DFT results

- RhNi3 in Pm-3m: MS-B86bl magnetic moment per atom 0.79 μB per atom
- neptunyl fluoride (NpO2F2) in R-3m, No. 166: rVV10+SOC (remark: doubtful: differences from other cells or methods may come from unequal k-meshes, smearings or other settings) magnetic moment per atom 0.15 μB per atom
- Co2Pt3NiAu2 in P-1: HSE12 magnetic moment per atom 0.74 μB per atom
- CrTiZrN3(1 1 0) in I4mm, No. 107, t_film = 4.3 Å: HSE06 magnetic moment per atom 0.57 μB per atom
- TaMn2Si in Fm-3m: HISS magnetic moment per atom 0.25 μB per atom
- Ti4Fe2As3, (010)-oriented slab, thickness ≈ 11 Å, indexed as {10-10} in the underlying hexagonal cell, Hf substituted for the outermost Ti: r2SCAN magnetic moment per atom 0.44 μB per atom
- HoTlS2 in R-3m, No. 166: PBEsol+U (remark: not the ground state) magnetic moment per atom 0.96 μB per atom
- Ti2GaN, (11-20)-oriented slab, slab thickness of about 9 Å, indexed in the ordered cell, Ti atoms nearest the surface replaced with Zr: HSEsol magnetic moment per atom 0.00 μB per atom
- ordered Mn2IrRh2PtAl1.5Ga0.5 in Fmm2, No. 42: N12 magnetic moment per atom 1.11 μB per atom
- O3-cobalt dioxide, 2D sheet, 1 monolayer: LDA magnetic moment per atom 0.32 μB per atom
- FePt2(1 0 1) in I4_1/amd, No. 141, t_film = 7.6 Å: r2SCAN magnetic moment per atom 1.39 μB per atom
- ScMnSi in P4/nmm, No. 129: optB88-vdW magnetic moment per atom 0.69 μB per atom
- L12 Fe3Ge: r2SCAN-L magnetic moment per atom 1.71 μB per atom; vs lab value: net moment = 1.65 μB/atom (by magnetisation measurements)
- CoBr2 in P-3m1, sheet, 4 layers: mTASK magnetic moment per atom 1.00 μB per atom
- UNi2Sn in Fm-3m, (110) surface, 4.5 Å film: LDA magnetic moment per atom 0.43 μB per atom
- RbMgMnCl6 in C2, (100) surface, 6.5 Å film: r2SCAN magnetic moment per atom 0.44 μB per atom
- U2Pd2Sn(1 0 0) in P4/mbm, No. 127, t_film = 3.7 Å: PBEsol magnetic moment per atom 0.92 μB per atom
- Hf5MoFe4 in P4/mmm, (110) surface, 6.6 Å film: PBEsol magnetic moment per atom 0.34 μB per atom
- ScFeCo2Sb2 in Pmn2_1, No. 31: LDA magnetic moment per atom 0.50 μB per atom
- Fe5AlSi4(1 0 1) in P4/mmm, No. 123, t_film = 8.1 Å: r2SCAN (remark: doubtful: this method may have relaxed the cell to another structure than the given one) magnetic moment per atom 0.51 μB per atom
- BaPtMnGa in Cm, No. 8: HSE06 magnetic moment per atom 1.01 μB per atom
- dicalcium manganate (Ca2MnO4) in Pbam, No. 55: HSE06 magnetic moment per atom 0.43 μB per atom
- manganese hexafluorotitanate (MnTiF6) in Fm-3m, No. 225, (0 0 1) surface, t_film = 11.9 Å: HISS magnetic moment per atom 0.62 μB per atom
- Gd3YCu2O8 in Amm2, No. 38: r2SCAN magnetic moment per atom 1.50 μB per atom